Calculated properties

Crystal  Symmetry  System  Theory  Remark  Result  lab value
Mn4Nb2O9  P-3c1, no. 165  on the r2SCAN+U structure  HSE06  on the structure from r²SCAN+U  ε_inf 4.62  -
γ-Ni31Si12  -  -  r²SCAN  -  a 6.593 Å; c 12.152 Å  a = 6.671 Å (trigonal P321, diffraction)
wurtzite-stannite Cu2CdSiS4  -  -  GGA-PBE  -  ΔEf -0.52 eV per atom  -
delta-TiH2  Fm-3m  -  B3LYP  -  volume 7.2 Å³/atom  volume = 7.25 Å³/atom (diffraction)
tetragonal KHF2  -  -  revPBE+D3  -  maximum phonon frequency at Γ with the non-analytical term correction 1718 1/cm  -
half-Heusler MnNiSb  F-43m, no. 216  -  HSE06  -  a 5.931 Å  a = 5.922 Å (C1_b)
BaNd2CuO5  P4/mbm, no. 127  -  HSE06+D3  4f moments left out  spin moment per Cu atom 0.68 μ_B  -
K2Mg(CO3)2  R-3m, no. 166  -  revPBE+D3  -  volume 12.3 Å³/atom  -
CsSc(SeO3)2  Pnma, no. 62  -  BLYP  it relaxed far from the starting structure  calculated smallest valence-to-conduction band separation at the same k-point 4.07 eV  optical gap = 5.2 eV (298 K, UV-vis diffuse reflectance)
ferroelectric LiTaO3  R3c  -  HSE06+D3  -  characteristic Debye temperature Θ 549 K  Debye temperature = 527.6 K (trigonal, 298 K, from elastic constants, Hill average of single-crystal elastic constants)
L10 FePt  -  -  BEEF-vdW  -  ΔEf -0.24 eV per atom  formation enthalpy = -45.9 kJ/mol (give or take 0.02)
spinel CdCr2Se4  Fd-3m, no. 227  -  HSEsol  -  calculated band gap 1.27 eV  band gap = 1.16 eV (20 K)
Ba5In4Te4S7  Imm2  -  r2SCAN0  -  calculated band gap 3.00 eV  band gap = 2.13 eV (optical absorption edge)
TaMn2 Laves phase  -  -  RPBE  -  spin moment per Ta atom 0.05 μ_B; spin moment per Mn atom 1.14 μ_B  -
kesterite Cu2ZnGeS4  I-4  -  HSE06+D3  -  calculated smallest valence-to-conduction band separation at the same k-point 2.16 eV  band gap = 1.85 eV (kesterite, direct)
USi3  Pm-3m, no. 221  -  vdW-DF2  -  volume 18.0 Å³/atom  volume = 16.44 Å³/atom (diffraction)